LiNdS2 in #6 was studied in HSE06 hybrid DFT (remark: 4f levels left out), where its theoretical E_gap equals 0.86 eV.
AsBa2Cl in #166 was studied in HSE06 hybrid DFT, where its theoretical E_gap equals 1.73 eV.
TlTaCl6 in C2/c was studied in rev-vdW-DF2, where its theoretical E_gap equals 2.58 eV.
In the lab, S2W (R3m) shows an optical gap of 2.07 eV (3R). 3R-S2W in #160 was studied in HSE06 hybrid DFT, where its theoretical E_gap equals 1.63 eV.
Within r²SCAN+U, Fe2OCl2 in Fddd is found to have a theoretical E_gap of 3.00 eV.
Within HSE06 hybrid DFT, S2Y in #14 is found to have a theoretical E_gap of 1.10 eV.
Within DFT (PBEsol), AgCsF5 in #4 is found to have a theoretical E_gap of 0.00 eV.
ThCl4 in I41/a was studied in HSE06 hybrid DFT, where its theoretical E_gap equals 5.39 eV.
FrI4LiMg in #125 was studied in HSE06 hybrid DFT, where its theoretical E_gap equals 4.82 eV.
Within r²SCAN+U+rVV10, Cl6K2Mo in #128 is found to have a theoretical E_gap of 1.33 eV.
Within r²SCAN+U, Cl4Fr2Ni in #63 is found to have a theoretical E_gap of 3.19 eV.
ordered Ge0.5Si0.5P in #160 was studied in r2SCAN meta-GGA, where its theoretical E_gap equals 0.76 eV.
ClMg2N in #122 was studied in HSE06 hybrid DFT, where its theoretical E_gap equals 3.17 eV.
Within DD-r²SCANH with spin-orbit coupling, F8InPa in #81 is found to have a theoretical E_gap of 8.35 eV.
Within DFT (PBEsol), GaLa2Ru3 in #166 is found to have a theoretical E_gap of 0.00 eV.
Within DFT (PBE), B2BaO6Zr in #148 is found to have a theoretical E_gap of 4.33 eV.
When AgF2 (alpha-AgF2, Pbca) is measured, the band gap is 2.2 eV (ceramic, spectroscopic ellipsometry). AgF2 in Cmce was studied in r²SCANh, where its theoretical E_gap equals 2.05 eV.
Within HSEsol, CsBa2Br5 in P21/c is found to have a theoretical E_gap of 5.60 eV.
Within DD-r²SCANH with spin-orbit coupling, B3S4Se in #11 is found to have a theoretical E_gap of 2.88 eV.
Bi2ILaO4 in #123 was studied in r2SCAN meta-GGA, where its theoretical E_gap equals 1.59 eV.
eitelite C2MgNa2O6 was studied in DD-r²SCANH, where its theoretical E_gap equals 9.56 eV.
Within DD-r²SCANH, Mg2O4Ti in #91 is found to have a theoretical E_gap of 6.45 eV.
Within PBE0, BaWO4 in P21 is found to have a theoretical E_gap of 5.20 eV.
BaP2S4Si3 in #4 was studied in HSE06 hybrid DFT, where its theoretical E_gap equals 2.67 eV.